Calculated properties

Cu2F2SSeSr2 [P4mm, tetragonal], neutral copper on the selenium site, 32-atom cell by SOGGA => largest local spin magnetic moment μ_spin 0.071 μB
BaPdTe [I41md, tetragonal] by PET-OMat-S (machine-learned potential) => G_VRH 19.96 GPa, polycrystalline Young's modulus (Hill) 53.03 GPa, C11 76.36 GPa, C12 30.09 GPa, C13 40.02 GPa, C33 96.97 GPa
Ta2O5 [Cmmm], Sn substituting for Ta, 8.33% Sn by r²SCAN => lattice parameter a 3.849 Å, unit cell dimension b 13.06 Å, lattice parameter c 3.866 Å, average bond length at the dopant site (6 nearest neighbors) 2.042 Å, volume change per atom 0.735 %
MoNbSn4 [I4/mcm, tetragonal], aluminum substitutional on tin, 6.25% Al by HSE06 => average DOS within approximately ±0.4 eV of the Fermi level 0.464 states/eV per atom
AlBaGe [P-6m2, hexagonal], neutral germanium on the aluminum site, 24-atom cell, from the pure elements by AM05 (remark: doubtful: it includes the strain energy of another functional's geometry) => formation enthalpy -0.13 eV
Co3Al4 [R-3m], (0001) surface, 6.4 Å film by PBEsol => average DOS within approximately ±0.2 eV of the Fermi level 0.660 states/eV per atom
Cu15Ni [P-6m2, hexagonal] by SOGGA11 => average DOS within approximately ±0.4 eV of the Fermi level 0.380 states/eV per atom
Ca2P3Rh7Sc [I-4m2, tetragonal], yttrium substitutional on calcium, 1 in 4 by MS-B86bl => average DOS within approximately ±0.4 eV of the Fermi level 0.594 states/eV per atom
RbLaTl2I6 [R3], Cd substituting for Tl (site 1 of 2), 1 in 6 by r²SCAN => total magnetization of the cell 1 μB, largest local spin magnetic moment μ_spin 0.458 μB
cotunnite (Cl2Pb) [Pnma, orthorhombic] by SevenNet-l3i5 (machine-learned potential) (remark: doubtful: it relaxed to a cell whose proportions differ from the given one's by over 8%) => volume 30.6 Å^3/atom [experiment: volume = 25.91 Å³/atom (diffraction)]
Al4Fe5Ga(110) slab [P4/mmm, tetragonal], 4.0 Å film by HSE06 => net magnetic moment μ 1.36 μB per atom
CoFePt2 [I4/mmm, tetragonal] by SevenNet-l3i5 (machine-learned potential) => lowest optical phonon frequency at Γ (imaginary shown as negative) -94.73 cm⁻¹
Cl5Cs2FIr(100) slab [I4mm, tetragonal], 10.7 Å film by r2SCAN+D3(BJ) (remark: doubtful: the smearing may have much effect on the result) => E_vac − E_CBM 6.03 eV
Nb2IrPd, (110) film, about 8 Å thick by TM => theoretical bandgap energy 0.00 eV
L12 Co3V, hafnium substitutional on vanadium, 1 in 8 by HSE06 => average DOS within approximately ±0.4 eV of the Fermi level 0.311 states/eV per atom
AlNiPdTi(110) slab [F-43m, cubic], 12.8 Å film by rev-vdW-DF2 => E_vac − EF 4.50 eV